r²SCAN predicts that ordered Si0.5Ge0.5 (No. 187) (+0.8% [11-20] uniaxial strain) has a calculated band gap of 0.24 eV. As measured, Si0.5Ge0.5 (alloy, amorphous) has an optical gap of 1.45 eV (film, hydrogenated a-Si,Ge:H, about 50 at.% Ge, glow discharge, Tauc plot).
DFT-LDA predicts that ordered In0.75Ga0.25Te (No. 97) (+2% (001) biaxial strain) has an energy relative to the unstrained cell of 3.783 meV/atom and a mean in-plane stress, positive in tension of 1.045 GPa.
MACE-MPA-0 (machine-learned potential) gives ScAl2BN4 (No. 156) a volume of 10.4 Å³/atom.
r2SCAN+D3(BJ) predicts that arsenic triiodide (No. 148) (P = 2 GPa) has a volume of 33.8 Å³/atom. Experimentally, AsI3 (R-3) at ambient pressure has a volume of 40.19 Å³/atom (diffraction).
revPBE+D3(BJ) predicts that InAlO3 (R32) has an elastic constant C33 of 285.8 GPa, an elastic constant C44 of 79.72 GPa, a Poisson's ratio (Hill average) of 0.301, a longitudinal speed of sound in a polycrystal of 7.244 km/s, a transverse speed of sound in a polycrystal of 3.864 km/s and an elastic Debye temperature of 582.8 K.
PBE+D3(BJ) predicts that Ag5CuSb2 (No. 6) has a volume of 18.3 Å³/atom.
GGA-PBE gives HfZrGe2O8 (No. 8) a volume of 12.7 Å³/atom.
PW91 predicts that HfZrV4N6 (No. 12) has a volume of 10.1 Å³/atom.
GGA-PBEsol predicts that GaB12C2 (No. 166) (uniaxial [0001] strain of +2.4%, laterally clamped) has an energy relative to the unstrained cell of 5.888 meV/atom and a uniaxial stress, positive in tension of 10.45 GPa.
PET-OMAD-S (machine-learned potential) predicts that TiWMo2Si8 (No. 119) (remark: without LO-TO splitting) has a highest zone-center phonon of 392 cm-1.
GGA-PBE gives a sheet of HfSSe (+3.2% uniaxial strain along a shortest lattice vector) an electron affinity of 4.91 eV.
vdW-DF predicts that Ti2N2O (No. 36) (-1.5% [100] uniaxial strain) has an energy relative to the unstrained cell of 1.202 meV/atom and a uniaxial stress, positive in tension of -1.480 GPa.